DFT results

Formula	Symmetry	Functional	Result	experimental value
monoclinic Ag₂In₂GeSe₆	Cc	optB88-vdW	enthalpy of formation -0.34 eV per atom	-
Fe2P-type Pt₂Ge	-	HSE06, corrected for spin-orbit coupling	enthalpy of formation -0.47 eV per atom	-
cubic RbMnF₃	-	PBE+D3	lattice parameter a 4.274 Å	a = 4.25 Å
half-Heusler ZrNiSn	F4̄3m	r²SCAN+D4	calculated bandgap energy 0.62 eV	band gap 0.46 eV (activation of high-temperature resistivity)